Simulation summary

K3 P11 (#60)
functional: r²SCAN+rVV10
average volume per atom: 26.5 Å³/atom
lab value: volume = 26.83 Å³/atom (diffraction)

Hg4 K3 (#71)
functional: DFT (r2SCAN)
electronic density of states at the Fermi level N(E_F): 0.50 per eV per atom